titanium dioxide-B(110), t<sub>film</sub> = 3.6 Å / r²SCAN / VBM depth below vacuum: 7.85 eV [measured: TiO2 (P42/mnm): ionisation energy 7.67 eV (single crystal, (110) face, UPS work function plus XPS valence-band edge)]